GeBi2Te4 [R-3m]; PET-OMAD-S (machine-learned potential) (remark: doubtful: it includes the strain energy of another functional's geometry); formation energy -0.2 eV/atom [experiment: formation enthalpy = -114 kJ/mol]
delta-gallium(II) selenide [P6_3mc]; PBE+D3(BJ); formation energy -0.6 eV/atom [experiment: GaSe (P-6m2): formation enthalpy = -159 kJ/mol, or -0.824 eV/atom (298 K)]
Mg2Zn2Cd2SSe5 [P3m1]; PET-OMAD-S (machine-learned potential); formation energy -0.8 eV/atom
cadmium mercury zinc selenide CdHgZnSe3 [P3m1]; DFT (PBEsol); formation energy -0.4 eV/atom
strontium titanium telluride SrTiTe3 [P6_3/mmc]; DFT (PBE); formation energy -0.9 eV/atom
HgMg4Te5 [I-4]; DFT (PBEsol); formation energy -0.7 eV/atom
rocksalt indium(III) nitride [Fm-3m]; DFT-LDA (remark: doubtful: it includes the strain energy of another functional's geometry); formation energy 0.0 eV/atom [experiment: InN (P63mc): formation enthalpy = -4.2 kcal/mol (298 K)]
Ti2SiGe3 [C2]; DFT (PBE); formation energy -0.4 eV/atom
gamma-TiCu [P4/nmm]; DFT (PBE); formation energy -0.1 eV/atom [experiment: formation enthalpy = -22.2 kJ/mol (powder, calorimetry)]
platinum nickel germanide PtNiGe2 [Pmc2_1]; r2SCAN meta-GGA (remark: doubtful: it includes the strain energy of another functional's geometry); formation energy -0.4 eV/atom
In4AlP4As [Cm]; PET-OMat-S+D3(BJ) (machine-learned potential); formation energy -0.2 eV/atom
zircon thorium germanate; DFT-LDA; formation energy -3.2 eV/atom
MoRh [P-6m2]; DFT (PBEsol); formation energy -0.1 eV/atom
tantalum niobium phosphide TaNbP2 [Imm2]; DFT (PBE) (remark: doubtful: it includes the strain energy of another functional's geometry); formation energy -1.0 eV/atom
LiCuZr4Sb6 [I-42m]; DFT-LDA; formation energy -0.5 eV/atom
MnFe2Ni2 intermetallic [I4mm]; MACE-MPA-0 (machine-learned potential); formation energy 0.0 eV/atom